- orthorhombic Dy2S3 [Pnma, #62]: r2SCAN mean Bader atomic volume of dysprosium 15.4 Å3, mean Bader atomic volume of sulfur 25.5 Å3
- rhombohedral NbFeMn2O6 [R3, #146]: r2SCAN+U bulk elastic modulus 167 GPa
- trigonal Y3As2P [P-3m1, #164]: r2SCAN (remark: metallic, and in good metals electrons carry most of the heat) ratio of bulk modulus to shear modulus 1.42, longitudinal wave speed cL 5.64 km s⁻¹, shear-wave speed cs 3.40 km s⁻¹, mean sound velocity vm 3.76 km s⁻¹, characteristic Debye temperature Θ 387 K, minimal lattice thermal conductivity (k_min) 0.83 W/(m K)
- trigonal CrGaAg2O4 [P-3m1, #164]: r2SCAN+U bulk elastic modulus 161 GPa
- (NH4)2C2O4·H2O [P21212]: r2SCAN+rVV10 shifted to the HSE06 gap refractive index along the a axis at 589 nm 1.57, RI at 589 nm (along b) 1.66, refractive index along the c axis at 589 nm 1.47 [experimental value: refractive index = 1.438 (at 589 nm, least principal value), refractive index = 1.595 (at 589 nm, greatest principal value)]
- La2AuN [Cmcm]: r2SCAN total DOS at the Fermi energy calculated with SOC 0.66 per eV per atom
- monoclinic Ba2TeSe5 [Cm, #8]: r2SCAN+rVV10 elastic constant C44 26.2 GPa, elastic constant C55 25.5 GPa, elastic constant C66 23.0 GPa, elastic constant C15 -1.7 GPa, elastic constant C25 -10.6 GPa, elastic constant C35 -3.1 GPa
- MnTa2S6 [P-1]: r2SCAN+rVV10 hole mass 12° off [11−1] 0.94 m_0, mh* (28° from a) 2.8 m_0, hole mass 16° off [1−1−1] 10 m_0
- Fe4RuAl5 [P4/mmm]: r2SCAN mean Bader atomic volume of iron 17.3 Å3, mean Bader atomic volume of ruthenium 23.5 Å3, mean Bader atomic volume of aluminum 6.8 Å3
- rhombohedral Co3MgBiO8 [R-3m, #166]: r2SCAN+U magnetization M 0.00 Bohr magnetons per atom
- rhombohedral Sn2Ir3Zr2 [R3m, #160]: r2SCAN average volume per atom 19.0 Å^3/atom
- monoclinic Ta3La2Ge4 [P21/c, #14]: r2SCAN La-site Vzz 10.7 ×10²¹ V/m², (Vxx − Vyy)/Vzz at the La site 0.58, absolute value of the nuclear quadrupole coupling constant of lanthanum 53.2 MHz, highest NQR transition frequency for La 11.0 MHz
- (Cl3)(AsF6) [P21/c]: r2SCAN+rVV10 energy above the convex hull 0.0 meV/atom, cohesive energy of the solid 2.79 eV per atom, density ρ 2.88 g/cc
- triclinic C15H17ClN2O [P-1, #2]: HSE06 calculated bandgap energy 2.34 eV
- tetragonal RuMnTa2 [P4/mmm, #123]: r2SCAN ρλ product along the least favorable axis 10.4 ×10⁻¹⁶ Ω m²
- C11H17CoNO7S2 [C2/c]: r2SCAN+rVV10 average QTAIM charge of N -1.35 e, average QTAIM charge of H 0.16 e, average QTAIM charge of Co 1.43 e, average QTAIM charge of C 0.33 e, average QTAIM charge of O -1.29 e, average QTAIM charge of S 1.24 e
- Rb2SrCr2O8 [R-3m]: r2SCAN energy separation between the two highest valence bands 0.01 eV
- monoclinic AlIn2Au8 [C2/m, #12]: r2SCAN ρλ product along the least favorable axis 15.3 ×10⁻¹⁶ Ω m²
- BaCa(OH)2Cl2 [P3m1]: HSE06 calculated minimum direct band gap 6.47 eV, calculated Eg^SOC 6.42 eV
- monoclinic SnY6Si2Te3 [C2/m, #12]: r2SCAN+rVV10 calculated Eg^SOC 0.00 eV
- monoclinic NaCo3H2P3O12 [C2/c, #15]: r2SCAN+U Co 3d orbital occupancy per atom 7.2, cobalt 3d band centre (filled states only, valence band top at zero) -2.42 eV, H 1s orbital occupancy per atom 0.4, hydrogen 1s band centre (filled states only, valence band top at zero) -8.56 eV, P 3p orbital occupancy per atom 1.1, phosphorus 3p band centre (filled states only, valence band top at zero) -5.98 eV
- Pd8PtAs2 [C2/m]: r2SCAN Pd 4d projected DOS at the Fermi level (states/eV per Pd atom) 0.45, Pt 5d projected DOS at the Fermi level (states/eV per Pt atom) 1.22, As 4s projected DOS at the Fermi level (states/eV per As atom) 0.13, As 4p projected DOS at the Fermi level (states/eV per As atom) 0.40
- monoclinic C7H9NO [P21/c, #14]: r2SCAN + spin-orbit coupling electronic band gap at the r2SCAN+SOC level 3.28 eV
- monoclinic FeCaP2O7 [P21/c, #14]: r2SCAN+U mean Bader atomic volume of calcium 12.3 Å3, mean Bader atomic volume of iron 10.6 Å3, mean Bader atomic volume of phosphorus 2.7 Å3, mean Bader atomic volume of oxygen 15.0 Å3